First-principles data

Q: What does hybrid DFT (HSE06) give for RbLi2SbBr6 in R-3?
A: The lattice constant a is 6.962 Å, the lattice constant c is 24.97 Å, the density is 3.329 g/cm³, the mean distance to the nearest neighbour is 2.809 Å, the shortest distance from Li to its first shell of neighbours is 2.723 Å and the longest distance from Li to its first shell of neighbours is 2.830 Å.

Task: estimate the r2SCAN+D3(BJ) result for 1T-TiSe2 in P-3m1.
Answer: lattice constant a 3.535 Å, lattice constant c 6.041 Å, density 5.229 g/cm³, mean distance to the nearest neighbour 2.545 Å, shortest distance from Ti to its first shell of neighbours 2.545 Å and longest distance from Ti to its first shell of neighbours 2.545 Å
In the lab, it shows a = 3.537, c = 6.007 Å (1T, powder) and a density of 5.26 g/cm³ (hexagonal).

Task: estimate the DFT-PBEsol result for V3Al in Pm-3n.
Answer: lattice constant a 4.752 Å, density 5.565 g/cm³ and mean distance to the nearest neighbour 2.446 Å
In the lab, V3Al (Pm-3n) shows a = 4.829 Å (A15).

Task: estimate the DFT (r2SCAN) result for CoMo3 intermetallic in Immm (+0.5% uniaxial strain parallel to [001]).
Answer: lattice constant a 3.135 Å, lattice constant b 4.332 Å, lattice constant c 8.667 Å, density 9.786 g/cm³, mean distance to the nearest neighbour 2.650 Å and shortest distance from Co to its first shell of neighbours 2.673 Å